Calculations on GaIn3PAs3 (space group Pmm2) with MS2 yield a volume per atom of 26.1 Å³ per atom.

With r²SCAN+D3(BJ), we obtain for Al2Te5 (space group Cmc2_1) (biaxial ε∥ = +2%, (001) plane) a volume per atom of 33.8 Å³ per atom.

With HISS, we obtain for Ta5NbC3 (space group Cm) a volume per atom of 13.6 Å³ per atom.

With MACE-MPA-0 (machine-learned potential), we obtain for BaCuBSe3 (space group C2/m) (P = 6 GPa) a volume per atom of 21.9 Å³ per atom.

With MACE-MPA-0 (machine-learned potential), we obtain for LaBiO2Se (space group I4mm) a volume per atom of 20.1 Å³ per atom.

With PBEsol, we obtain for SrYSi4 (space group I-4m2) a volume per atom of 20.5 Å³ per atom.

Measurements on unstrained Ni3Sn (Pm-3m) find a volume of 13.03 Å³/atom (diffraction). With revTPSS, we obtain for L12 Ni3Sn (space group Pm-3m) (+3% biaxial strain in the (001) plane) a volume per atom of 12.7 Å³ per atom.

Calculations on GeAs2Te4 (space group R-3m) (biaxial ε∥ = -1.2%, (0001) plane) with rVV10 yield a volume per atom of 28.9 Å³ per atom.

In experiments on CdS (F-43m), the volume is 24.81 Å³/atom (diffraction). With PET-OMAD-S (machine-learned potential), we obtain for cadmium monosulfide (space group R3m) a volume per atom of 24.7 Å³ per atom.

With r2SCAN, we obtain for MgCd3S4 (space group P-43m) (-0.8% biaxial strain in the (001) plane) a volume per atom of 24.6 Å³ per atom.

With SOGGA, we obtain for LaRu2BGe2 (space group P4/mmm) a volume per atom of 15.8 Å³ per atom.

Calculations on Al3GaPSb3 (space group Amm2) with SCAN+rVV10 yield a volume per atom of 26.8 Å³ per atom.

With SevenNet-l3i5 (machine-learned potential), we obtain for SrMg2Cu (space group R3m) a volume per atom of 27.2 Å³ per atom.

Calculations on PtSeO4 (space group I-4) with SCAN yield a volume per atom of 13.4 Å³ per atom.

With HSE12+SOC, we obtain for CdHg3SeS2Te (space group Cm) a volume per atom of 28.5 Å³ per atom.

With SevenNet-l3i5 (machine-learned potential), we obtain for calcium hexafluoroplumbate(IV) (space group R-3) a volume per atom of 13.2 Å³ per atom.